r²SCAN run on B1 magnesium telluride finished: V/N = 26 Å³ per atom [observed: MgTe (P63mc): volume = 32.42 Å³/atom (diffraction)]
r²SCAN run on Mo3CoB3 (Cmcm) finished: V/N = 10 Å³ per atom